DFT results

crystal & symmetry & system & theory & volume [Å³ per atom] & experiment \\
\hline
MnCoPd2Ni8 & P-1, triclinic & (001)-plane biaxial strain: +1.6% & DFT (PBEsol) & 11.6 & - \\
MgSnCl6 & P312 & - & HSE06 hybrid DFT & 23.5 & - \\
Pd3Pt2Ni3 & R3m & at 16 GPa & DFT (PBEsol) & 12.6 & - \\
AlB2 & P6/mmm & +1% uniaxial strain along [1-100] & DFT (PBEsol) & 8.5 & - \\
RhRu6Pt & P-6m2, hexagonal & - & PET-OMat-S (machine-learned potential) & 14.0 & - \\
CrCo2Ge & P4/mmm, tetragonal & (110)-plane biaxial strain: -0.8% & PET-OMat-S (machine-learned potential) & 11.8 & - \\
MnFeNi4Ga2 & P4/mmm, tetragonal & - & SevenNet-0 (machine-learned potential) & 12.0 & - \\
palladium sulfide & P6_3/mmc, hexagonal & (0001)-plane biaxial strain: +1% & MACE-MPA-0 (machine-learned potential) & 16.8 & unstrained PdS (P42/m): volume = 17.07 Å³/atom (diffraction) \\
rutile vanadium dioxide & - & uniaxial [110] strain of +1.5% & r2SCAN meta-GGA & 9.9 & unstrained VO2 (P42/mnm): volume = 9.77 Å³/atom (diffraction) \\
OsNiF6 & R-3, rhombohedral & - & r2SCAN meta-GGA & 12.2 & - \\
Ca2Zn7Al & P-4m2, tetragonal & - & HSE06 hybrid DFT & 19.5 & - \\
Ti2Mo2Ru & I4/mmm, tetragonal & - & TPSS & 15.1 & - \\
BaPtS3 & P6_3/mmc, hexagonal & - & r2SCAN meta-GGA & 23.8 & - \\
InGa2AlSb4 & Fmm2, orthorhombic & - & SevenNet-l3i5+D3(BJ) (machine-learned potential) & 30.0 & - \\
Ta4IrCu3 & Pmmm, orthorhombic & uniaxial [010] strain of +2.25% & DFT (PBEsol) & 14.9 & - \\
AgBC4PN3 & R3m, rhombohedral & uniaxial [11-20] strain of -1.2% & HSE06 hybrid DFT & 20.8 & - \\
antimony pentafluoride & I4/m, tetragonal & - & r²SCAN+D3(BJ) & 13.2 & - \\
Y4FeZn3 & P4/mmm, tetragonal & - & PET-OMat-S (machine-learned potential) & 22.1 & - \\
Y3Sc3B2N8 & R3m & - & PET-OMat-S (machine-learned potential) & 11.2 & - \\
Cs3RbSn4Bi4 & Cm, monoclinic & - & r2SCAN meta-GGA & 43.4 & - \\
Sc4SnSe3 & Cmmm, orthorhombic & (010)-plane biaxial strain: -2.25% & r2SCAN meta-GGA & 20.9 & - \\
B19 WIr & Pmma & -1.2% uniaxial strain along [001] & DFT (PBEsol) & 14.6 & unstrained WIr (Pmma): volume = 14.78 Å³/atom (diffraction) \\
V3InN & Cmcm, orthorhombic & - & r2SCAN meta-GGA & 13.5 & - \\
VTi2Si3C6 & P3m1, trigonal & - & r²SCAN+rVV10 & 11.4 & - \\